Calculations on AlB5N6 (R3) (at 2 GPa) with GFN1-xTB (tight binding) yield an orientationally averaged effective hole mass (harmonic average) of 1.043 mₑ. Calculations on tetragonal Ba2TiNbO6 (P4/mmm) (uniaxially strained by +1% along [100]) with vdW-DF-cx yield a total density of states (TDOS) at EF of 0.203 states/eV per atom, a strain energy of 1.185 meV/atom and a σ_uniaxial (tensile > 0) of 2.819 GPa. With r2SCAN meta-GGA, we obtain for Ge3As4 (P63) a formation enthalpy of 0.18 eV/atom. Calculations on Zr3TiS5Se3 (P3m1) with optB88-vdW (remark: doubtful: it includes the strain energy of another functional's geometry) yield a formation enthalpy of -1.63 eV/atom. With GGA-PBE, we obtain for hexagonal AuCu (P-6m2) a formation enthalpy of 0.03 eV/atom. Experimentally, AuCu (AuCu I, P4/mmm) has a formation enthalpy of -17.9 kJ/mol (298 K). Calculations on Zr2N2S (Immm) with SevenNet-l3i5 (machine-learned potential) yield an atomic volume of 17.5 Å3/atom. Experiment gives Zr2N2S (P-3m1) a volume of 14.43 Å³/atom (diffraction). With GW (G₀W₀@PBE), we obtain for monoclinic hafnium zirconate (Pc) a calculated minimum direct energy gap of 5.876 eV. With GGA-PBEsol, we obtain for cubic tetramanganese nitride (Pm-3m) (remark: doubtful) a second-order elastic constant C44 of 138.8 GPa, a highest spin moment of any atom of 3.047 μ_B, a ν (Hill average) of 0.228, a polycrystalline longitudinal sound velocity of 7.878 km/s, a transverse acoustic velocity vT in polycrystalline form of 4.674 km/s and an elastic Debye temperature θD of 714.3 K. In experiments on it, the ordered moment is 3.53 μB (ε, for Mn, 300 K, corner site Mn I (0,0,0), neutron diffraction). With PET-OMAD-S (machine-learned potential), we obtain for wurtzite ZnS (P63mc) (started as wurtzite) a ΔE relative to P63mc (form 1) of 1.63 meV/atom. Calculations on Ge5Sn (I-4m2) (+0.75% uniaxial strain along [001]) with GFN1-xTB (tight binding) yield an atomic volume of 25.6 Å3/atom. Calculations on CsI (Fm-3m) (-1.5% biaxial strain in the (001) plane) with PBE+D3(BJ)+SOC yield an orientationally averaged effective hole mass (harmonic average) of 1.004 mₑ, a strain energy of 2.497 meV/atom and an average in-plane stress (tensile positive) of -0.488 GPa. Calculations on trigonal MgZn5S6 (P3m1) with revPBE yield an atomic volume of 21.2 Å3/atom. With GW (G₀W₀@PBE), we obtain for orthorhombic Na4Mg2SeS3 (Fmm2) a calculated band gap of 4.33 eV. Calculations on Al2Ge2O5 (P-3m1) (on the lattice of Sc2Ge2O5) with HSE06 hybrid DFT yield a calculated band gap of 1.58 eV. With HSE06 hybrid DFT, we obtain for hexagonal tungsten disulphide (P63/mmc) (at a pressure of 2 GPa) a calculated minimum direct energy gap of 2.393 eV. In experiments on WS2 (P63/mmc) at ambient pressure, the smallest direct gap is 1.98 eV (300 K, A exciton transition energy, exciton binding not added). With PBE+D3(BJ), we obtain for W2MoS3Se3 (Cm) an a of 16.71 Å, a lattice constant b of 3.217 Å, a unit-cell edge length c of 6.500 Å, a volumetric mass density of 7.891 g/cm³, a mean NN distance of 2.447 Å and a β (conventional cell) of 106.4 deg. With DFT-LDA, we obtain for SnGe2 (C2/m) (+1% biaxial strain in the (001) plane) a DOS within ~0.2 eV of EF of 0.066 states/eV per atom. Calculations on a sheet of GaTe (+0.75% biaxial strain in its plane) with GGA-PBEsol (remark: without LO-TO splitting) yield a highest phonon wavenumber at q = 0 (without LO–TO splitting) of 286 cm⁻¹. With DFT-LDA, we obtain for tetragonal TiTaNbC3 (I4mm) a formation enthalpy of -0.80 eV/atom. With GGA-PBE, we obtain for monoclinic Cr2WMoN4 (Cm) (biaxial ε∥ = +1.2%, (100) plane) (remark: doubtful: the cells may differ in a second way, such as a distortion that only some of them made, so their differences needn't come from the stated change) an a of 12.01 Å, a mean NN distance of 2.061 Å, a shortest bond length from W to its first coordination sphere of 2.084 Å, a longest W–neighbour distance in the first coordination sphere of 2.155 Å and a lattice strain perpendicular to the (100) planes of -0.528 %. With PBE+D3(BJ), we obtain for monoclinic HfPtS4 (P2/m) a formation enthalpy of -0.99 eV/atom. Calculations on tetragonal Sn2PbSi (P-4m2) with PW91 (remark: without LO-TO splitting) yield a highest phonon wavenumber at q = 0 (without LO–TO splitting) of 289 cm⁻¹. With GGA-PBE, we obtain for monoclinic Na2H2BiI (Pm) a volumetric mass density of 4.237 g/cm³, a mean NN distance of 2.324 Å, an a of 5.024 Å, a lattice constant b of 4.282 Å, a unit-cell edge length c of 7.064 Å and a β (conventional cell) of 98.14 deg. With GGA-PBE, we obtain for B20 RuGe (P213) (biaxial ε∥ = +1%, (111) plane) an a of 4.911 Å, a volumetric mass density of 9.740 g/cm³, a mean NN distance of 2.475 Å, a shortest bond length from Ru to its first coordination sphere of 2.459 Å, a longest Ru–neighbour distance in the first coordination sphere of 3.023 Å and a lattice strain perpendicular to the (111) planes of -0.586 %. When unstrained RuGe (cubic, P213) is measured, a = 4.85 Å. With GGA-PBEsol, we obtain for Fe9PtNi2 (P4/mmm) a DOS within ~0.4 eV of EF of 1.038 states/eV per atom, a spin polarization near the Fermi level of -44.43 % and a highest spin moment of any atom of 2.679 μ_B. Calculations on hexagonal Ca3HfCAs2 (P-6m2) with MACE-MPA-0 (machine-learned potential) yield a formation enthalpy of -0.44 eV/atom. Calculations on rhombohedral MgHgSeTe (R3m) (uniaxially strained by -1.5% along [1-100]) with GGA-PBEsol yield a strain energy of 0.874 meV/atom and a σ_uniaxial (tensile > 0) of -0.597 GPa. Calculations on orthorhombic VWO5 (Pmn21) with GGA-PBE yield an atomic volume of 13.2 Å3/atom. Calculations on Al3BN4 (P3m1) with LAK yield a calculated band gap of 5.10 eV. Calculations on rhombohedral Li2CdZnF6 (R3) (biaxial ε∥ = -1.5%, (11-20) plane) with GGA-PBEsol yield an electron effective mass of 0.53 mₑ. With GGA-PBEsol, we obtain for monoclinic GeTi2O6 (C2) (remark: doubtful) an orientationally averaged effective hole mass (harmonic average) of 2.829 mₑ. With GFN1-xTB (tight binding), we obtain for orthorhombic WMo2VS8 (Imm2) (remark: doubtful: it relaxed to a cell whose proportions differ from the given one's by over 8%; without LO-TO splitting) a highest phonon wavenumber at q = 0 (without LO–TO splitting) of 412 cm⁻¹.